Calculated properties

Compound & Symmetry & System & experiment & Method & Heat of formation [eV/atom] \\
\hline
Cs2NiAs2 & Cmcm & - & - & DFT (r2SCAN) & -0.55 \\
cubic HgFe2O4 & Fd-3m & - & - & r2SCAN+U+rVV10 & -1.29 \\
eta-MgZn2 & P63/mmc & - & formation enthalpy -41.4 kJ/mol (298 K, acid solution calorimetry) & r2SCAN+rVV10 & -0.16 \\
monoclinic Ta2PdS6 & C2/m & - & - & r2SCAN+rVV10 & -0.98 \\
tetragonal Cu8Sn & I4/mmm & - & - & r2SCAN+rVV10 & 0.03 \\
tetragonal Zn16ZrSi7O32 & I-4 & - & - & r2SCANh & -2.29 \\
Ca8Nb7SbO24(O2)4 & P1 & - & - & DFT (r2SCAN) & -2.76 \\
Na4MgSi2Se6 & C2 & - & - & DFT (r2SCAN) & -1.14 \\
orthorhombic BaLaSi2 & Cmcm & - & - & DFT (r2SCAN) & -0.69 \\
orthorhombic Y3AsSe2 & Immm & - & - & r2SCAN+rVV10 & -2.03 \\
cubic PuIn3 & Pm-3m & - & - & DFT (r2SCAN) & -0.43 \\
orthorhombic Zr6GaC4 & Cmcm & - & - & DFT (r2SCAN) & -0.92 \\
monoclinic CdSnAsP & Cc & - & - & r2SCAN+rVV10 & -0.17 \\
In5SnSb3Te & P1 & - & - & r2SCAN+rVV10 & -0.20 \\
tetragonal Ba4As2Se & I-42d & non-spin-polarized & - & DFT (r2SCAN) & -1.67 \\
CoAl2 & Fd-3m & - & - & revTPSS & -0.43 \\
orthorhombic TiTe5 & Cmcm & - & - & r2SCAN+D4 & -0.41 \\
ThMn2Si2 & I4/mmm & - & - & DFT (r2SCAN) & -0.64 \\
HgSb2 & P-3m1 & - & - & DFT (r2SCAN) & 0.04 \\
triclinic AgBi7Ge8Te20 & P1 & - & - & r2SCAN+rVV10 & -0.12 \\
rhombohedral CaMg6Ga2 & R-3m & - & - & DFT (r2SCAN) & -0.04 \\
cubic Si3As4 & P-43m & - & - & DFT (r2SCAN) & -0.05 \\
tetragonal CrTiNbO6 & P42nm & - & - & r2SCAN+U+rVV10 & -2.93 \\
Tl2HgTe2 & Pnma & no spin & - & r2SCAN+rVV10 & -0.24 \\